First-principles data

With HSE, we obtain for Ni$_{2}$LiO$_{4}$ in Imma, #74 a calculated minimum direct band gap of 2.52 eV, a calculated density of 4.90 g/cc and a formation energy with respect to competing phases of 52 meV atom⁻¹.

Calculations on BiLiSiO$_{4}$ in Pnma, #62 with r²SCAN yield a calculated density of 5.87 g/cc, a formation energy with respect to competing phases of 42 meV atom⁻¹ and a cohesive energy E$_{c}$ of 5.11 eV/atom.

Calculations on Sn$_{3}$Ni$_{2}$La$_{3}$ in Cmcm, #63 with r²SCAN yield a surface energy of the most stable facet and termination of 0.67 J m⁻² and an electron work function for the energetically most favorable surface orientation and termination of 2.56 eV.

Calculations on RuAl2 in I4/mmm with r²SCAN yield a B$_{0}$ of 185 GPa.

With r²SCAN, we obtain for LaBa$_{2}$O$_{3}$ in Immm, #71 a shear modulus of 45 GPa and an E of 115 GPa.

Calculations on wurtzite MgTe with HSE yield an atomic volume of 33.8 Å^3/atom. Experiment gives MgTe (P63mc) a volume of 33.00 Å³/atom (diffraction).

With r²SCAN, we obtain for a (011)-oriented BeHf$_{3}$N surface in Cmcm, #63 a surface energy γ of 2.21 J m⁻².

Calculations on InGe$_{63}$ in P-43m, #215 (spin-unpolarized) with r²SCAN yield a calculated density of 5.29 g/cc, a cohesive energy E$_{c}$ of 3.85 eV/atom and a N(E$_{F}$) of 0.085 per eV per atom.

With r2SCAN+rVV10, we obtain for Cu$_{2}$SrGeSe$_{4}$ in Ama2, #40 an atomic volume of 23.4 Å^3/atom.

With r²SCAN, we obtain for Ti$_{2}$Zr$_{3}$Ge$_{3}$ in P6$_{3}$/mcm, #193 a B$_{0}$ of 134 GPa.

With r²SCAN, we obtain for a (01-12)-oriented Au$_{7}$MgBa$_{12}$ surface in R-3, #148 a surface energy γ of 0.42 J m⁻².

With r2SCAN+rVV10, we obtain for a (211)-oriented surface of damiaoite (In$_{2}$Pt) a surface energy γ of 1.32 J m⁻².

With r²SCAN, we obtain for a B$_{i}$ center in Sn$_{2}$Ga$_{2}$Ca$_{3}$ in Immm, #71 a binding energy E$_{b}$ of one inserted B atom of -1.92 eV, an effective volume of one added boron atom of 6.1 Å3 and a ΔM$_{tot}$ of the cell on adding one B atom of 0.98 μB.

Calculations on the (131) surface of Y6As5Se in C2/m with r²SCAN yield a surface energy γ of 0.72 J m⁻².

Calculations on zinc-blende CdTe in F-43m, #216 with DD-RSH-CAM with spin-orbit coupling yield a calculated excess of the smallest direct bandgap over the fundamental bandgap at the DD-RSH-CAM level of 0.00 eV.

Calculations on interstitial Zn in HgCd2Te3 in Cc with a hydrogen-like model (on r2SCAN+rVV10's band mass) (remark: a hydrogen-like estimate) yield an E$_{C}$ − E$_{D}$ of 0.01 eV and a trap depth of the deepest defect level, relative to the nearest band edge of 0.02 eV.